First-principles data

LDA predicts that HfZrS2Se2 (P-3m1) (+1% biaxial strain in the (0001) plane) (remark: doubtful: the gap is so narrow that the bands may be crossed or inverted) has a calculated E_gap of 0.12 eV.
PBE gives CdHgSTe (Pmm2) a calculated E_gap of 0.00 eV.
PBE+D3(BJ) gives PtMoS2Te2 (P3m1) a calculated E_gap of 0.00 eV.
PBE gives YGa2AlN4 (I-4m2) a calculated E_gap of 0.31 eV.
HSE06 predicts that a two-dimensional (2D) nanosheet of InSbSTe2 (on the lattice of BiSbSTe2) has a calculated E_gap of 1.02 eV.
PBEsol gives cuprite Cu2O (+1.2% biaxial strain in the (001) plane) a calculated E_gap of 0.53 eV. In the lab, unstrained Cu2O (Pn-3m) shows a band gap of 2.2 eV (direct).
HSE06@PBE gives In2Ga3P3As2 (Cm) (-2.25% biaxial strain in the (100) plane) a calculated E_gap of 1.28 eV.
r²SCAN gives Ruddlesden-Popper Sr2SnO4 (I4/mmm) (+1.6% biaxial strain in the (110) plane, other dimensions held) a calculated E_gap of 3.24 eV. Experiment gives unstrained Sr2SnO4 (Cmce) an optical gap of 4.6 eV (roughly, at an unstated temperature, by optical absorption).
PBEsol gives wurtzite BeSe a calculated E_gap of 3.08 eV. Measurements on BeSe (F-43m) find a band gap of 4.2 eV.
r2SCAN+rVV10 gives TiCrN2 (P4/mmm) (-1.2% biaxial strain in the (110) plane) a calculated E_gap of 0.00 eV.
r2SCANh gives In4SbAs3 (P-43m) (remark: doubtful: the run may have ended in a false, metastable or unconverged electronic or spin state) a calculated E_gap of 0.21 eV.
LDA gives Zr4Ti3N7 (C2/m) (+2% biaxial strain in the (001) plane) a calculated E_gap of 0.00 eV.
GW (G₀W₀@PBE) gives SiGe (Pmm2) a calculated E_gap of 0.78 eV. When Si0.5Ge0.5 (alloy, amorphous) is measured, the optical gap is 1.45 eV (film, hydrogenated a-Si,Ge:H, about 50 at.% Ge, glow discharge, Tauc plot).
BLYP gives Sr2HfNbO6 (P4/mmm) a calculated E_gap of 0.00 eV.
r²SCAN predicts that BiVO4 (P4/nbm) (+1.6% uniaxial strain along [100]) has a calculated E_gap of 1.67 eV.
HSE06@PBE predicts that CdHgZnSe3 (Imm2) has a calculated E_gap of 0.99 eV.